DFT results

Within PBEsol, ordered Ti0.5Zr0.5O2 in #26 is found to have a mean atomic volume of 18.5 Å³/atom. Within HSE06, cubic antiperovskite Ca3GeO in #221 (at 8 GPa) is found to have a mean atomic volume of 19.0 Å³/atom. In experiments on Ca3GeO (Pm-3m) at ambient pressure, the volume is 21.14 Å³/atom (diffraction). Within PET-OMAD-S (machine-learned potential), Au4In7Sb in P-43m is found to have a mean atomic volume of 23.6 Å³/atom. Within r2SCAN+D3(BJ), Sb2Se2Te in R-3m (-3% uniaxial strain along [11-20]) is found to have a mean atomic volume of 28.5 Å³/atom. Experiment gives unstrained Sb2Se2Te (R3m) a volume of 28.79 Å³/atom (diffraction).